First-principles data

| compound | space group | system | method | remark | result | observed |
|---|---|---|---|---|---|---|
| Cr3Si-type Nb$_3$Si | - | at a temperature of 600 K | r2SCAN meta-GGA | metallic, and in good metals electrons carry most of the heat; by r2SCAN, their part is 6.5 W/(m K) at 300 K; the lattice part leaves out scattering by electrons, so may be too high | κ$_{ph}$ 6.4 W m-1 K-1; phonon thermal conductivity of the isotopically pure crystal 6.4 W m-1 K-1; phonon thermal conductivity κ$_{ph}$ in grains of size 100 nm 4.3 W m-1 K-1; phonon thermal diffusivity D$_{ph}$ 2.6 mm²/s; C$_V$ 2.46 MJ/(m³ K); mode-heat-capacity-weighted average anharmonic linewidth as a percentage of frequency 4.7 | - |
| IrSe2F | C2/m | at 600 K | r2SCAN meta-GGA | - | κ$_{ph}$ 7.2 W m-1 K-1; phonon thermal conductivity of the isotopically pure crystal 7.3 W m-1 K-1; phonon thermal conductivity κ$_{ph}$ in grains of size 100 nm 4.8 W m-1 K-1; phonon thermal diffusivity D$_{ph}$ 3.3 mm²/s; C$_V$ 2.15 MJ/(m³ K); mode-heat-capacity-weighted average anharmonic linewidth as a percentage of frequency 2.2 | - |
| Cu2HgSnSeS3 | Cm, no. 8 | evaluated at temperature T = 300 K | r2SCAN meta-GGA | - | κ$_L$ along a 1.9 W m-1 K-1; κ$_{lat}$ (b axis) 2.0 W m-1 K-1; phonon thermal conductivity parallel to c 1.6 W m-1 K-1 | - |
| argutite (germanium dioxide) | - | at a temperature of 300 K | r2SCAN meta-GGA | - | κ$_L$ along a 39 W m-1 K-1; κ$_{lat}$ (b axis) 39 W m-1 K-1; phonon thermal conductivity parallel to c 62 W m-1 K-1 | GeO2 (P42/mnm): thermal conductivity = 52.9 W/(m K) (film, 1100 nm, along c, 300 K, time-domain thermoreflectance) |
| Ba$_3$NbP$_3$O | #62 | at a temperature of 600 K | r2SCAN+rVV10 | - | κ$_{ph}$ 1.3 W m-1 K-1; phonon thermal conductivity of the isotopically pure crystal 1.3 W m-1 K-1; phonon thermal conductivity κ$_{ph}$ in grains of size 100 nm 0.94 W m-1 K-1; phonon thermal diffusivity D$_{ph}$ 0.95 mm²/s; C$_V$ 1.34 MJ/(m³ K); mode-heat-capacity-weighted average anharmonic linewidth as a percentage of frequency 4.8 | - |
| CdSnF$_6$ | #148 | at a temperature of 300 K | r2SCAN meta-GGA | - | κ$_{ph}$ 2.4 W m-1 K-1; phonon thermal conductivity of the isotopically pure crystal 2.4 W m-1 K-1; phonon thermal conductivity κ$_{ph}$ in grains of size 100 nm 2.0 W m-1 K-1; phonon thermal diffusivity D$_{ph}$ 1.0 mm²/s; C$_V$ 2.34 MJ/(m³ K); mode-heat-capacity-weighted average anharmonic linewidth as a percentage of frequency 5.1 | - |
| Te$_2$SeO$_7$ | #31 | at a temperature of 300 K | r2SCAN+rVV10 | - | κ$_L$ along a 1.3 W m-1 K-1; κ$_{lat}$ (b axis) 1.3 W m-1 K-1; phonon thermal conductivity parallel to c 2.3 W m-1 K-1 | - |
| VF$_2$ (vanadium(II) fluoride) | #136 | at a temperature of 600 K | r2SCAN+U | - | κ$_L$ along a 5.0 W m-1 K-1; κ$_{lat}$ (b axis) 5.0 W m-1 K-1; phonon thermal conductivity parallel to c 8.1 W m-1 K-1 | - |